gallium aluminum antimonide (GaAlSb<sub>2</sub>) [No. 8] by HSE06@PBE => computed energy gap 1.12 eV
intermetallic Rh<sub>3</sub>CuAl<sub>2</sub> [No. 123] by TM => computed energy gap 0.00 eV
BaTaO3 [Pm-3m] by LDA => computed energy gap 0.00 eV
intermetallic SrIn<sub>8</sub>(100) surface [No. 139], 19.6 Å thick film by HSE06 => computed energy gap 0.00 eV
Hf<sub>6</sub>CN<sub>5</sub>(010) surface [No. 65], 6.8 Å thick film by TASK => computed energy gap 0.00 eV
strontium oxide (SrO), film, in (10-11) orientation,, t ≈ 15 Å, outermost O atoms replaced with S by HSE06 => computed energy gap 2.13 eV
Pd4Ni [I4/mmm], (101) surface, 8.1 Å film by r2SCAN => computed energy gap 0.00 eV
intermetallic Zr<sub>2</sub>Nb, film, in (100) orientation,, around 8 Å in thickness by LDA => computed energy gap 0.00 eV
ScHf4N4 [I4/m], (001) surface, 6.7 Å film by r2SCAN+D3(BJ)-ATM+SOC => computed energy gap 0.00 eV
In<sub>3</sub>P<sub>2</sub>Sb [No. 25] by HSE06 => computed energy gap 0.53 eV
cobalt silicide (Co<sub>3</sub>Si) [No. 63], (001) face, 7.3 Å thick film by r2SCAN => computed energy gap 0.00 eV [experiment: bulk Co3Si (phase not stated): band gap 0 eV (metallic, no gap)]
orthorhombic LaTaO<sub>4</sub> by N12-SX => computed energy gap 5.25 eV
Al<sub>2</sub>PSb [No. 166] by PBEsol => computed energy gap 0.00 eV
intermetallic MgZnGa(11-20) surface [No. 187], 6.5 Å thick film by HSE06 => computed energy gap 0.00 eV
Ti3Cu2Al4 [C2/m], (001) surface, 20.3 Å film by optB88-vdW => computed energy gap 0.00 eV
In<sub>10</sub>N<sub>2</sub>AsP<sub>3</sub>Sb<sub>4</sub> [No. 6] by PBEsol => computed energy gap 0.00 eV
barium magnesium fluoride (BaMgF<sub>4</sub>) [No. 63] by HISS+SOC => computed energy gap 10.35 eV [experiment: BaMgF4 (Cmc21): optical gap 9.5 eV (absorption onset from transmission and excitation spectra)]
TiRh3 [Pm-3m], (111) surface, 11.0 Å film by LDA => computed energy gap 0.00 eV [experiment: bulk TiRh3 (Pm-3m): band gap 0 eV (a metal, no gap)]
intermetallic ScPdCu(100) surface [No. 63], 8.5 Å thick film by HSE06 => computed energy gap 0.00 eV
LaScNiS3 [P21/m], (010) surface, 7.5 Å film by HSE06 => computed energy gap 1.02 eV
HfZrN<sub>2</sub>O [No. 107] by PBEsol0 => computed energy gap 3.48 eV
intermetallic SrAg<sub>3</sub>Ga<sub>2</sub> [No. 12] by HSEsol => computed energy gap 0.00 eV
BaPtIn3 [P4/nmm], (100) surface, 9.6 Å film by HSE06 => computed energy gap 0.00 eV
strontium calcium nickel fluoride (SrCaNi<sub>4</sub>F<sub>12</sub>) [No. 12] by TM => computed energy gap 2.55 eV